Computed values

| Formula | Space group | System | Method | Remark | Result | observed |
|---|---|---|---|---|---|---|
| LuSbO$_{4}$ | I4$_{1}$/a, #88 | - | vdW-DF2 | - | softest optical mode frequency at q = 0 (negative if unstable) 80.41 cm^-1 | - |
| LaY2Cd3 | P-3m1 | - | r2SCAN | - | atomic volume 27.6 Å³ per atom | - |
| Na2GaI3 | Immm | - | SCAN | - | theoretical E$_{gap}$ 2.89 eV | - |
| NiTa | P4/nmm | - | r2SCAN | - | electronic DOS in a window of about ±0.2 eV centered on the Fermi energy 0.494 states/eV per atom; average Fermi velocity 4.464 10⁵ m/s | - |
| Zr4CdGa | I422 | -2% uniaxial strain along [110] | r²SCAN+SOC | - | electronic DOS in a window of about ±0.2 eV centered on the Fermi energy 1.127 states/eV per atom; energy difference ΔE with respect to the unstrained lattice 2.373 meV/atom; uniaxial tensile stress (negative in compression) -1.470 GPa | - |
| Sc$_{2}$Te$_{3}$ | C2/c, #15 | - | r2SCAN | - | G$_{VRH}$ 28.17 GPa; VRH Young's modulus 68.86 GPa; VRH Poisson's ratio 0.222; longitudinal sound velocity v$_{l}$ (polycrystalline) 3.908 km s⁻¹; transverse sound velocity v$_{t}$ of the polycrystalline aggregate 2.335 km s⁻¹ | - |
| Rb$_{2}$CsSbF$_{6}$ | R3, #146 | - | CAM-B3LYP | - | theoretical minimum direct energy gap 8.674 eV | - |
| CuTaTi | P4/nmm, #129 | P = 6 GPa | HISS | - | theoretical E$_{gap}$ 0.00 eV | - |
| GaInPd$_{2}$Ti$_{2}$ | P$\bar{6}$m2, #187 | - | PET-OMAD-S (machine-learned potential) | - | enthalpy of formation -0.56 eV per atom | - |
| Sr$_{3}$Li$_{3}$P$_{2}$Sb | P$\bar{6}$2m, #189 | - | r2SCAN | - | density 3.592 g/cm3; average nearest-neighbor distance 2.965 Å; cell length a 7.475 Å; c-axis length 4.465 Å; avg. NN distance at the Li site (12 neighbors) 3.240 Å | - |
| Ti$_{3}$La | Cmmm, #65 | - | HSE06 | doubtful: it relaxed to a cell whose proportions differ from the given one's by over 8% | softest optical mode frequency at q = 0 (negative if unstable) 48.57 cm^-1 | - |
| SnAu$_{2}$Pd$_{2}$ | I4/mmm, #139 | - | HSE06 | - | electronic DOS in a window of about ±0.2 eV centered on the Fermi energy 0.290 states/eV per atom | - |
| GaCu$_{7}$ | Fm$\bar{3}$m, #225 | cell parameters taken from Cu$_{7}$Si | HSE12s | doubtful: the k-mesh, or the interpolation on it, may be too coarse | electronic DOS in a window of about ±0.2 eV centered on the Fermi energy 0.151 states/eV per atom | - |
| Sn$_{4}$CGe$_{3}$ | P$\bar{4}$m2, #115 | - | AM05 | - | atomic volume 25.2 Å³ per atom | - |
| beta-BeO | - | uniaxial [100] strain of +3% | LDA | - | softest optical mode frequency at q = 0 (negative if unstable) 189.2 cm^-1; mean clamped-ion dielectric constant 3.022; directionally averaged long-wavelength refractive index 1.738 | unstrained BeO (P63mc): electronic permittivity 2.95 (square of refractive index); unstrained BeO (phase not stated): refractive index 1.73 (at 589 nm, mean index) |
| TaMoGa | I4mm | - | vdW-DF3-opt2 | - | enthalpy of formation -0.16 eV per atom | - |
| HfZnCu$_{2}$S$_{4}$ | I$\bar{4}$2m, #121 | +1.6% isotropic strain within the (001) plane | PET-MAD-S 1.6+D3(BJ) (machine-learned potential) | - | atomic volume 19.5 Å³ per atom | - |
| Sc$_{2}$GeS$_{4}$ | R$\bar{3}$m, #166 | - | r²SCAN+D3(BJ) | without LO-TO splitting | ω$_{max}$(Γ) 378 cm^-1 | - |
| RbK2NaBr4 | P2/m | +3% biaxial strain in the (001) plane | AM05 | - | theoretical E$_{gap}$ 4.08 eV | - |
| SiC | C2/m, #12 | - | HSE06 | - | atomic volume 10.7 Å³ per atom | SiC (R3m): volume 10.34 Å³/atom (diffraction) |
| PbAl$_{2}$Co$_{2}$Si | Imma, #74 | - | HISS | - | atomic volume 15.3 Å³ per atom | - |
| CuTaO3 | R-3 | - | HSE06 | - | enthalpy of formation -2.11 eV per atom | - |
| Zn$_{3}$BeTe$_{2}$S$_{2}$ | C2, #5 | - | BLYP | - | harmonic mean of the directional hole effective masses 0.348 m_0 | - |
| TiCrNaS$_{4}$ | Cm, #8 | P = 5 GPa | PBEsol | - | highest spin moment of any atom 2.481 μB | - |
| MgCd$_{4}$SeTe$_{4}$ | I$\bar{4}$m2, #119 | - | LDA | - | atomic volume 31.8 Å³ per atom | - |
| GaIn$_{5}$As$_{6}$ | P$\bar{4}$m2, #115 | - | HSE06 | - | theoretical E$_{gap}$ 0.50 eV | - |
| NaHClBr | Cm, #8 | -0.75% isotropic strain within the (100) plane | r²SCAN+D3(BJ) | - | atomic volume 24.7 Å³ per atom | - |
| Cs2KCl3 | P-3m1 | - | PBEsol | - | static dielectric constant 5.9 | - |
| InTi$_{4}$GeN$_{2}$ | P$\bar{6}$m2, #187 | - | SOGGA11 | - | atomic volume 14.1 Å³ per atom | - |
| SnNi$_{2}$Au$_{2}$Sb | I4mm, #107 | - | SevenNet-l3i5 (machine-learned potential) | - | bulk elastic modulus 113 GPa | - |
| Sn$_{2}$Sc$_{6}$C | Fm$\bar{3}$m, #225 | - | PBEsol | - | room-temperature resistivity 45.0 μΩ cm | - |
| HgCuAuGeS$_{4}$ | I$\bar{4}$, #82 | - | OFR2 | - | theoretical E$_{gap}$ 0.00 eV | - |